Calculations on Cd2Mg5Te7 in R3m with r²SCAN yield a calculated bandgap energy of 2.13 eV.
With rev-vdW-DF2, we obtain for PbO in Pnma a V/N of 18.6 Å3/atom. As measured, PbO (P4/nmm) has a volume of 19.83 Å³/atom (295 K, diffraction).
Calculations on Mo2CuAl9 in P312 with AM05 yield a D(E) averaged from about 0.4 eV below to about 0.4 eV above E_F of 0.480 states/eV per atom.
Calculations on IrRh2Te3S6 in C2/m with r²SCAN yield a calculated bandgap energy of 0.00 eV.
With rVV10, we obtain for W2Mo2Se5Te3 in P3m1 an enthalpy of formation of -0.33 eV/atom.
With GGA-PBEsol, we obtain for Be2PbS3 in P-3m1 an enthalpy of formation of -0.48 eV/atom.
With vdW-DF2, we obtain for NbW4Mo in C2/m (uniaxial [010] strain of -3%) a D(E) averaged from about 0.2 eV below to about 0.2 eV above E_F of 0.443 states/eV per atom, a strain energy per atom of 13.89 meV atom⁻¹ and an axial stress under uniaxial loading (tensile positive) of -8.323 GPa.
Calculations on RbFeIrAs2 in I-4m2 with GGA-PBEsol yield a maximum local spin moment of 0.445 μB.
Calculations on Ti3S4Se2 in P3m1 (on the lattice of Hf3S4Se2) with rVV10 (remark: without LO-TO splitting) yield an ω_max(Γ) of 296 cm^-1.
With GGA-PBEsol, we obtain for Zn2Sn2Sb3P in C2 a bulk modulus K of 52 GPa.
With HSE, we obtain for LiZrIrPb in F-43m (at the lattice parameters of LiZrIrSn) a calculated bandgap energy of 2.12 eV.
With GGA-PBEsol, we obtain for ordered ZnS0.5Te0.5 in P3m1 a calculated minimum direct band gap of 0.204 eV.
With GGA-PBEsol, we obtain for ordered MgS0.6Te0.4 in Imm2 a total (electronic + ionic) dielectric constant of 7.7.
With r²SCAN, we obtain for Rb2SF4Br2 in I4/mmm (at the lattice parameters of Rb2SeF4Br2) (remark: without LO-TO splitting) an ω_max(Γ) of 475 cm^-1.
With GGA-PBEsol, we obtain for In4AlPSb4 in R3m (at the lattice parameters of Ga4AlPSb4) (remark: without LO-TO splitting) an ω_max(Γ) of 367 cm^-1.
With OFR2, we obtain for GeSe2 in P41212 a V/N of 26.4 Å3/atom.